compound; space group; theory; result; lab value
CoFeCl4; P-42c; r2SCAN+U+rVV10; "depth of the opposite-spin VBM below the overall VBM 0.66 eV; spin splitting between the conduction band edges 0.27 eV"; -
Sc3Zn2Al; Cmmm; r²SCAN; "PDOS(EF) of scandium 3d orbitals per eV per atom of Sc 1.29; PDOS(EF) of zinc 3d orbitals per eV per atom of Zn 0.029; PDOS(EF) of aluminum 3p orbitals per eV per atom of Al 0.24"; -
Sr2Pd4ZnSb3; P-4m2; r²SCAN; worst-axis ρ0λ 32.5 ×10⁻¹⁶ Ω m²; -
CrSn2F11; Iba2; r2SCAN+U; "computed smallest direct gap 2.62 eV; computed band gap with SOC 2.62 eV"; -
Rb2Li2USe4; C2/m; r2SCAN+rVV10; centroid of the occupied Se 4p PDOS (E_VBM = 0) -2.14 eV; -
CuNiI4; C2; r2SCAN+U+rVV10; cell volume per atom 34.2 Å³ per atom; -
CuSbTe; Pnma; r2SCAN+rVV10; "absorption cross section per particle volume (C_abs/V) for a small sphere immersed in water, 400 to 700 nm 11 μm²/μm³; absorption cross section per particle volume (C_abs/V) for a small sphere immersed in water, 700 to 1350 nm 3.7 μm²/μm³"; -
filled skutterudite LaOs4Sb12; -; r²SCAN; "lanthanum electric field gradient (Vzz) 0.00 ×10²¹ V/m²; antimony electric field gradient (Vzz) -21.7 ×10²¹ V/m²; antimony electric field gradient (EFG) asymmetry parameter 0.41; magnitude of the Sb quadrupole coupling constant 285 MHz; highest Sb NQR frequency 82.8 MHz"; field gradient asymmetry 0.45 (for Sb, at 4.2 K, by nuclear quadrupole resonance, on a powder)
Sr2ZnGa2; C2/m; r²SCAN; "ε″ (interband, 3 eV) 11; ε″ (interband, 5 eV) 4.4"; -
Sr4Ca3Sn3N2; Cmmm; r²SCAN; "absorption cross section per particle volume (C_abs/V) for a small sphere immersed in water, 400 to 700 nm 14 μm²/μm³; absorption cross section per particle volume (C_abs/V) for a small sphere immersed in water, 700 to 1350 nm 4.3 μm²/μm³"; -
CsCuZnSe2; Cmme; r2SCAN+rVV10; "density of states effective mass for electrons 0.44 m_0; effective density of states in the conduction band at 300 K 7.2e+18 cm^-3; spacing of the two lowest CBs 0.08 eV; effective mass of holes 1.7 m_0; hole DOS mass mdh 2.1 m_0; hole effective density of states (Nv) at 300 K 7.7e+19 cm^-3"; -
ScAg4In; F-43m; r²SCAN; "ε″ (interband, 0.5 eV) 31; ε″ (interband, 0.75 eV) 45; ε″ (interband, 1 eV) 104; ε″ (interband, 1.25 eV) 77; ε″ (interband, 1.5 eV) 58; ε″ (interband, 2 eV) 22"; -